First-principles data

At the rev-vdW-DF2 level, Bi4GeTe7 [P-3m1] shows an a of 4.391 angstrom and a c-axis length of 23.86 angstrom. Experiment gives it a = 4.356, c = 23.928 Å (powder X-ray diffraction). At the r2SCAN+rVV10 level, Ga substituting for Mo in TaMoO4 [P-6m2] (1 in 4) (remark: doubtful: it includes the strain energy of another functional's geometry) shows a substitutional energy of 4.10 eV. At the LDA level, a (110)-oriented surface of Al2CuNi [P4/mmm] (film 8.2 angstroms in thickness) (remark: doubtful) shows a density of electronic states g(E) within roughly 0.2 eV on either side of the Fermi level of 0.355 states/eV per atom. According to PET-MAD-S 1.6 (machine-learned potential), In3PSb2 [P3m1] has a formation energy of -0.23 eV/atom. According to PBEsol, BaKNaO4Sn [P-1] has a mean atomic volume of 16.6 Å³ per atom. According to LDA, Ge substituting for B in a sheet of AlBN2 (1 in 8) has a conduction band minimum below the vacuum level of 3.15 eV. At the PBE level, SrNb3C6 [R3m] shows a mean atomic volume of 12.8 Å³ per atom. According to PET-OMat-S (machine-learned potential), Al3As5GaIn2Sb [Cm] has a formation energy of -0.31 eV/atom. At the HSE06@PBE level, a 2D form of ZnSe (zinc(II) selenide) [P4/nmm] (2-layer) shows an ionization potential of 6.39 eV. As measured, ZnSe (F-43m) has an ionisation energy of 6.76 eV. At the vdW-DF-C09 level, a neutral missing Ge atom in Ge2N2O [Cmc2_1] (30-atom cell, μi = μi(pure element)) (remark: doubtful: it includes the strain energy of another functional's geometry) shows a defect formation enthalpy ΔHf of 9.29 eV. According to PBEsol, a sheet of VSnS4 has a density of electronic states g(E) within roughly 0.4 eV on either side of the Fermi level of 0.509 states/eV per atom, a near-EF spin polarization of 48.15 % and a largest on-site spin moment of 0.719 Bohr magnetons. At the PBE level, Ge2SeSnTe2 [P3m1] shows a harmonic average of the effective mass of holes over crystal directions of 0.201 m₀, a G_Hill of 22.11 GPa, an aggregate Young's modulus Y (VRH) of 53.96 GPa, a stiffness matrix element C11 of 81.83 GPa and a stiffness matrix element C12 of 19.32 GPa. At the PBEsol level, InGa2Al2P2As3 [Pm] shows a harmonic average of the effective mass of holes over crystal directions of 0.179 m₀ and an energy of mixing ΔE_mix (reference states: Ga3Al2P2As3 and In3Al2P2As3, both in space group Cm) of 2.479 meV/atom. According to PBE, a (11-20)-oriented surface of ordered Mg0.2Zn0.8S0.8Se0.2 [R3m] (film 5.9 angstroms in thickness) has a conduction band minimum below the vacuum level of 3.52 eV. At the PBE level, a (110)-oriented surface of bcc gold (film 9.2 angstroms in thickness) shows an E_vac − EF of 5.12 eV. In experiments on Au (fcc, Fm-3m), the work function is 5.37 eV ((110) face). According to PET-OMat-S (machine-learned potential), Nb on the Zr site (site 2 of 2) in O8SiZr3 [Cmmm] (substitution level 1/6) has a substitutional energy of 2.87 eV. At the PBEsol level, Sn on the Al site in wurtzite aluminium phosphide [P6_3mc] (5.56% Sn doping) shows an a of 3.891 angstrom, a c-axis length of 6.342 angstrom, a mean dopant–neighbour distance over the 4 closest atoms of 2.546 angstrom and a ΔV_atom/V_atom of 1.247 %. At the r2SCAN level, RbNiCl3 [P63/mmc] (remark: not the ground state) shows a largest on-site spin moment of 1.573 Bohr magnetons. When it is measured, the ordered moment is 1.3 μB (for Ni, extrapolated to 0 K, neutron diffraction). According to AM05, P2Ru2Y [I4/mmm] (remark: doubtful: it includes the strain energy of another functional's geometry) has a formation energy of -1.11 eV/atom. According to PBEsol, neutral interstitial O in AlB2-type titanium diboride (24-atom cell, Ti-rich growth conditions) has a defect formation enthalpy ΔHf of 2.47 eV. At the MACE-MPA-0 (machine-learned potential) level, Ti3Co3SiGe2 [P-6] shows a polycrystalline transverse sound velocity of 3.268 km s⁻¹ and a Debye temperature from elastic constants of 457.4 K. According to MACE-MPA-0 (machine-learned potential), N substituting for O in NaTlO2 [R-3m] (1 in 14) has a substitutional energy of 4.24 eV. According to PBEsol0, a neutral native Cl interstitial in ordered CsCl0.5I0.5 [R-3m] (periodic cell with 28 atoms) has a theoretical maximum gap around the Fermi energy of 4.139 eV, a theoretical HOMO-LUMO gap of 1.119 eV, a net μ_spin per cell of 1 Bohr magnetons and a largest on-site spin moment of 0.275 Bohr magnetons. According to PBE, a (0001)-oriented surface of Sm (samarium metal) [P6_3/mmc] (film 6.1 angstroms in thickness) has a nearest-neighbor distance averaged over all atoms of 3.678 angstrom, a slab thickness between the outermost nuclei of 2.946 angstrom and a shortest interatomic distance d_min of 3.678 angstrom.